DFT results

compound	symmetry	system	functional	remark	result	measured
trigonal Mo₃Hf₃C₂N₄	P3̄m1, no. 164	at p = 20 GPa	r2SCAN	-	density of states within about 0.4 eV of the Fermi energy 0.392 states/eV per atom	-
trigonal PbGeSi	P3m1, no. 156	at the lattice parameters of SnGeSi	RPBE	-	density of states within about 0.4 eV of the Fermi energy 0.180 states/eV per atom	-
orthorhombic Ni₃CoSi₈	Pmmm, no. 47	ε_biax = -2% in the (001) plane	PBE	-	density of states within about 0.4 eV of the Fermi energy 0.198 states/eV per atom; E_strain 9.415 meV atom⁻¹; average in-plane stress (tensile positive) -5.822 GPa	-
orthorhombic Nb₂ZrHfO₈	Pmm2, no. 25	ε_biax = -0.5% in the (001) plane	r2SCAN	doubtful: the average over energy may be far from the value at the Fermi level itself, and can even change the other way	density of states within about 0.4 eV of the Fermi energy 0.473 states/eV per atom	-
HfTi4V2N7	R3m	-	PBEsol	-	density of states within about 0.4 eV of the Fermi energy 0.520 states/eV per atom	-
C14 Laves phase Fe₂Ti	-	+3.6% [0001] uniaxial strain	r2SCAN	doubtful	density of states within about 0.4 eV of the Fermi energy 0.654 states/eV per atom; spin polarisation near the Fermi level -13.14 %; largest local spin magnetic moment μ_spin 2.464 μB	Fe2Ti (P63/mmc): ordered moment 1.4 μB (for Fe, the largest, on the 6h site, at 4 K)
thiospinel Ni₂CoS₄	-	at p = 8 GPa	PBE	-	density of states within about 0.4 eV of the Fermi energy 0.454 states/eV per atom	-
Ti4Y2O9	R3	-	PBEsol	-	density of states within about 0.4 eV of the Fermi energy 0.463 states/eV per atom	-
ZrNbSi4	C2/m	-	PBEsol	-	density of states within about 0.4 eV of the Fermi energy 0.393 states/eV per atom	-
trigonal MoNbN₂	P3m1, no. 156	-	PBEsol	-	density of states within about 0.4 eV of the Fermi energy 0.391 states/eV per atom	-
TaMo3Se8	Imm2	+1% biaxial strain in the (010) plane	r2SCAN+rVV10	doubtful	density of states within about 0.4 eV of the Fermi energy 0.249 states/eV per atom	-
rhombohedral Sc₂Ge₃Te₆	R3m, no. 160	ε_biax = +2% in the (0001) plane	LDA	-	density of states within about 0.4 eV of the Fermi energy 0.265 states/eV per atom; E_strain 5.844 meV atom⁻¹; average in-plane stress (tensile positive) 1.685 GPa	-
monoclinic Al₄W	Cm, no. 8	-	r2SCAN	-	density of states within about 0.4 eV of the Fermi energy 0.258 states/eV per atom	-
rhombohedral NiCoRu₂Si₈	R3m, no. 160	-	vdW-DF-C09	-	density of states within about 0.4 eV of the Fermi energy 0.358 states/eV per atom	-
CoPt7Ni6	C2/m	+1% uniaxial strain along [001]	LDA	-	density of states within about 0.4 eV of the Fermi energy 1.515 states/eV per atom; spin polarisation near the Fermi level -25.57 %; largest local spin magnetic moment μ_spin 1.769 μB; E_strain 0.869 meV atom⁻¹; σ_uniaxial (tensile > 0) 2.233 GPa	-
hexagonal In₄AuAg₇	P6̄m2, no. 187	at p = 8 GPa	LAK	-	density of states within about 0.4 eV of the Fermi energy 0.200 states/eV per atom	-
tetragonal Al₈MnLa₂	P4/mmm, no. 123	-	PBEsol	-	density of states within about 0.4 eV of the Fermi energy 0.552 states/eV per atom; spin polarisation near the Fermi level -31.95 %; largest local spin magnetic moment μ_spin 1.712 μB	-
orthorhombic NbZrN₂	Imma, no. 74	+1% uniaxial deformation along [100], cell otherwise fixed	PBE	-	density of states within about 0.4 eV of the Fermi energy 0.396 states/eV per atom	-
rhombohedral CoRu	R3̄m, no. 166	-	r2SCAN	-	density of states within about 0.4 eV of the Fermi energy 1.098 states/eV per atom; largest local spin magnetic moment μ_spin 1.949 μB	-
TaMo3S6Se2	Pm	+2% biaxial strain in the (001) plane, other dimensions held	PBE+D3(BJ)	doubtful	density of states within about 0.4 eV of the Fermi energy 0.246 states/eV per atom	-
monoclinic TaTi₃O₈	P2/m, no. 10	-	r2SCAN	doubtful	density of states within about 0.4 eV of the Fermi energy 0.314 states/eV per atom; spin polarisation near the Fermi level 63.42 %	-
monoclinic B₆N₅Sb	Cm, no. 8	-	PBEsol	doubtful	density of states within about 0.4 eV of the Fermi energy 0.141 states/eV per atom	-
monoclinic Ti₂ZrHfSi₈	Cm, no. 8	-	PBE	-	density of states within about 0.4 eV of the Fermi energy 0.281 states/eV per atom	-
hexagonal Mn₅Ge₃	P6₃/mcm, no. 193	-	WC	-	density of states within about 0.4 eV of the Fermi energy 0.646 states/eV per atom; spin polarisation near the Fermi level -21.06 %; largest local spin magnetic moment μ_spin 3.102 μB	ordered moment 2.6 μB (hexagonal D8_8 Mn5Si3-type, for Mn, magnetometry)